Simulation summary

Q: What does r2SCAN give for LuGeNO2 (Imma)?
A: The electron effective mass is 0.76 electron masses.

Task: estimate the WC+SOC result for the lanthanum lutetium sulfide LaLuS2 (No. 166).
Answer: theoretical band gap 0.00 eV

Experimentally, unstrained PbSe (Fm-3m) has a volume of 28.45 Å³/atom (120 K, diffraction).
Q: What does rev-vdW-DF2 give for rock-salt PbSe (Fm-3m) (-1% biaxial strain in the (110) plane)?
A: The volume is 29.0 Å³ per atom.

Task: estimate the HSE06 result for Sr2Pd3O5 (Cmmm).
Answer: volume 14.3 Å³ per atom

Q: What does MS0 give for the strontium silver gold oxide Sr2AgAuO4 (No. 12)?
A: The hole mass (harmonic mean over directions) is 0.791 m_e.

Q: What does PBEsol give for the barium magnesium sulfide BaMg2S3 (No. 164)?
A: The volume is 21.7 Å³ per atom.

Task: estimate the r2SCANh+SOC result for Pb3CdS2Se2 (No. 160).
Answer: theoretical smallest direct gap 0.987 eV

Q: What does rev-vdW-DF2 give for AuBiTe2 (R-3m) (on the lattice of InBiTe2)?
A: The density of states within about 0.2 eV of the Fermi level is 0.486 states/eV per atom and the mean Fermi velocity is 6.260 10⁵ m/s.

Q: What does PBEsol give for MnRh2Al3 (P4/mmm) (+2% biaxial strain in the (110) plane) (remark: without LO-TO splitting)?
A: The highest zone-center phonon is 394 cm⁻¹.

Q: What does PBEsol give for the indium aluminum phosphide In2Al3P5 (No. 119)?
A: The formation energy is -0.42 eV per atom.

Task: estimate the PET-MAD-S 1.6 (machine-learned potential) result for the vanadium molybdenum aluminum carbide V3Mo3Al2C4 (No. 156).
Answer: bulk modulus 196 GPa

Task: estimate the HSE06 result for the zinc lead arsenide ZnPbAs2 (No. 122) (at 2 GPa).
Answer: volume 25.9 Å³ per atom

In the lab, HfS2 (P-3m1) shows a band gap of 1.99 eV (1T, CdI2-type, 300 K, optical absorption).
Task: estimate the MS0 result for CdI2-type HfS2.
Answer: theoretical band gap 1.33 eV

Q: What does MS-B86bl give for the Ti-Pt compound Ti3Pt (No. 223) (+1% biaxial strain in the (111) plane)?
A: The density of states within about 0.2 eV of the Fermi level is 1.218 states/eV per atom, the energy relative to the unstrained cell is 1.785 meV/atom and the mean in-plane stress, positive in tension is 2.235 GPa.

Q: What does r2SCAN give for In2AlP2As (No. 156) (-3% biaxial strain in the (0001) plane)?
A: The strain normal to the (0001) plane is 1.712 %.

Task: estimate the PET-MAD-S 1.6+D3(BJ) (machine-learned potential) result for NaYSeTe (No. 160).
Answer: elastic constant C44 23.98 GPa, Poisson's ratio (Hill average) 0.225, longitudinal speed of sound in a polycrystal 3.829 km/s, transverse speed of sound in a polycrystal 2.281 km/s and elastic Debye temperature 248.6 K

Task: estimate the r2SCAN result for Cs6Au2I3Br (No. 5).
Answer: theoretical band gap 3.62 eV

Task: estimate the MS0 result for Y2LuAlO (P4/mmm) (at 15 GPa).
Answer: density of states within about 0.2 eV of the Fermi level 0.487 states/eV per atom

Q: What does LDA give for the Ta-Pt-Cu compound TaPtCu4 (No. 216)?
A: The volume is 12.3 Å³ per atom.

Q: What does PET-OMat-S (machine-learned potential) give for Zn4SSe3 (No. 156) (at 1.5 GPa)?
A: The volume is 22.2 Å³ per atom.

Task: estimate the r2SCAN result for InB4N3As2 (No. 160).
Answer: density of states within about 0.2 eV of the Fermi level 0.055 states/eV per atom

Task: estimate the HSE06+D3 result for the mercury fluoride HgF (No. 139) (at 2 GPa) (remark: without LO-TO splitting).
Answer: highest zone-center phonon 348 cm⁻¹

Task: estimate the r2SCAN result for the Cr-Fe-Al compound Cr3FeAl4 (No. 123) (remark: not the ground state; without LO-TO splitting).
Answer: highest zone-center phonon 345 cm⁻¹

Q: What does MACE-MPA-0 (machine-learned potential) give for the titanium silver boride TiAgB (No. 63) (-1.2% biaxial strain in the (100) plane)?
A: The lowest optical phonon at the zone centre (negative if imaginary) is 110.5 cm⁻¹.